Q: What does GGA-PBE give for hexagonal ordered Ta0.5Nb0.5C in P-6 (+3% biaxial strain in the (0001) plane)?
A: The calculated VBM–CBM gap is 0.00 eV.

Task: estimate the PET-OMat-S (machine-learned potential) result for tetragonal silicon disulfide (-0.75% biaxial strain in the (001) plane).
Answer: softest optical mode frequency at q = 0 (negative if unstable) 108.9 1/cm

Task: estimate the PBE+D3(BJ) result for monoclinic InAlSe3 in Cm.
Answer: softest optical mode frequency at q = 0 (negative if unstable) 34.83 1/cm

Task: estimate the LDA result for cubic CsKO in F-43m (+1.6% biaxial strain in the (111) plane, other dimensions held).
Answer: elastic strain energy 2.087 meV atom⁻¹ and average of the two in-plane principal stresses (tension taken as positive) 0.976 GPa

Task: estimate the PBE0@PBE result for MgZnO2 in R-3m (+4.5% uniaxial strain along [0001]).
Answer: calculated direct band gap 4.837 eV
As measured, MgZnO2 (alloy, P63mc) has a band gap of 4.5 eV (film).

Q: What does SevenNet-0 (machine-learned potential) give for ZrGeO4 in P21212 (remark: without LO-TO splitting)?
A: The highest Γ-point phonon frequency is 727 1/cm.
In the lab, ZrGeO4 (I41/a) shows a highest zone-centre phonon of 802 cm⁻¹ (powder, Raman spectroscopy).

Q: What does GGA-PBEsol give for orthorhombic Ni2AgCuAl2 in Amm2 (+3.6% biaxial strain in the (001) plane)?
A: The distance from Al to its farthest first-shell neighbor is 3.162 angstrom and the ε⊥ (normal to the (001) plane) is -1.917 %.

Task: estimate the HSE result for Al3As2Sb in P3m1.
Answer: calculated VBM–CBM gap 1.37 eV